DFT results

CsLiS (P6₃/mmc) was studied in PET-OMAD-S (machine-learned potential), where its B0 equals 24 GPa. Ge2SnTeS3 (Cm) was studied in PET-OMAD-S (machine-learned potential), where its arithmetic mean of the Voigt and Reuss shear moduli equals 19.50 GPa, its VRH Young's modulus equals 49.27 GPa, its Γ-point frequency of the computational cell's topmost phonon branch equals 277.4 cm⁻¹, its energy relative to the composition-weighted average of Ge₂SnTe₄ and Ge₂SnS₄ in their C2/m forms equals 10.48 meV per atom, its ν (Hill average) equals 0.263 and its polycrystalline longitudinal sound velocity equals 3.529 km/s. Within r²SCAN+D3(BJ), CdAl2O4 (Pnma) is found to have an electron band mass of 0.35 m0. ZrS₃ (P2₁/m) (+3% uniaxial strain along [010]) was studied in HISS+SOC, where its theoretical band gap equals 2.53 eV. In experiments on unstrained ZrS3 (P21/m), the band gap is 2.0 eV (roughly, at an unstated temperature). Within GGA-PBEsol, SrZnCuGe₂ (I-4m2) is found to have an enthalpy of formation of -0.42 eV per atom. Sn2TiSe4Te2 (C2/m) (at 6 GPa) was studied in HISS, where its theoretical band gap equals 0.00 eV. Rb5AgC2O6F2 (Pm) was studied in DFT-LDA, where its theoretical minimum direct band gap equals 1.978 eV. LaNb₂Ru₃ (P4/mmm) (+2.4% biaxial strain in the (100) plane) was studied in r²SCAN, where its average DOS within approximately ±0.2 eV of the Fermi level equals 0.631 states/eV per atom, its E_strain equals 21.31 meV per atom and its ⟨σ∥⟩ (tension positive) equals 7.533 GPa. Ta3Ru (P4/mmm) was studied in r²SCAN, where its average DOS within approximately ±0.2 eV of the Fermi level equals 0.374 states/eV per atom, its average vF equals 6.191 10⁵ m/s, its ħω_p (directional average) equals 5.425 eV, its in-plane Drude plasma frequency equals 5.886 eV, its free-carrier plasma energy in the c direction equals 4.358 eV and its direction-averaged resistivity scaling figure of merit (ρ0λ) equals 13.00 10⁻¹⁶ Ω m². Zr₆RuAlC₄ (P-6m2) was studied in LAK (remark: doubtful: it includes the strain energy of another functional's geometry), where its enthalpy of formation equals -0.77 eV per atom. Within BEEF-vdW, AgInSTe (Cc) is found to have a theoretical minimum direct band gap of 0.218 eV. Within PET-OMat-S (machine-learned potential), NaMgAs (P4/nmm) is found to have an enthalpy of formation of -0.63 eV per atom.